## rock-salt GeS (space group Fm-3m)
HSE06 results
V/N: 19.7 Å³/atom
experimental value: GeS (Pnma): volume = 20.54 Å³/atom (diffraction)